DFT results

compound	symmetry	method	result	observed
LuRu3Be2	P6/mmm	r²SCAN	heat of formation -0.21 eV/atom	-
Ni3SnP6	Pmma	r²SCAN	heat of formation -0.25 eV/atom	-
potassium silanide	Pnma	r²SCAN+rVV10	average volume per atom 15.3 Å3/atom	volume 16.26 Å³/atom (diffraction)
barium cuprate	Cmcm	r²SCAN	largest atomic magnetic moment 0.57 μ_B; net magnetization 0.00 T; energy change from FM to the most stable non-FM ordering -6 meV per magnetic atom	-
KNi2Se2	I4/mmm	r²SCAN+rVV10	largest atomic magnetic moment 0.94 μ_B; net magnetization 0.27 T; magnitude of the spin polarisation P at the Fermi energy 26 %; energy change from FM to the most stable non-FM ordering 7 meV per magnetic atom	-
YMnGa	Imma	r²SCAN	largest atomic magnetic moment 3.80 μ_B; net magnetization 0.00 T; magnitude of the spin polarisation P at the Fermi energy 0.0 %; energy change from FM to the most stable non-FM ordering -71 meV per magnetic atom	-
Cs2CuHgCl6	P42/mnm	r²SCAN+rVV10	heat of formation -1.50 eV/atom	-
CuC2O4·2H2O	C2/m	r²SCAN+rVV10	net magnetic moment μ 0.00 μB/atom	-
Sr2LaOsO6	P21	r²SCAN	largest atomic magnetic moment 1.36 μ_B; net magnetization 0.00 T; energy change from FM to the most stable non-FM ordering -13 meV per magnetic atom	-
LiCoF4	P21	r²SCAN	heat of formation -2.51 eV/atom	-
CaTcO3	Pnma	GGA-PBE	average volume per atom 11.8 Å3/atom	volume 11.56 Å³/atom (293 K, diffraction)
LuCoTeO6	P312	r²SCAN	mass density 7.35 g cm⁻³; energy relative to competing phases -40 meV atom⁻¹; cohesive energy of the solid 5.16 eV/atom	-
Mo3Co2Be18	Fd-3m	r²SCAN	shear modulus 82.5 GPa; E 211 GPa	-
Y2NCl3	Ibam	r²SCAN+rVV10	theoretical VBM–CBM gap 4.13 eV	-
Cs2Ta3I5Br4	C2/m	HSE	theoretical VBM–CBM gap 1.71 eV	-
ScMn2Fe4Ga6	Immm	r²SCAN	mass density 7.24 g cm⁻³; energy relative to competing phases 18 meV atom⁻¹; cohesive energy of the solid 3.82 eV/atom; DOS at EF 0.52 per eV per atom	-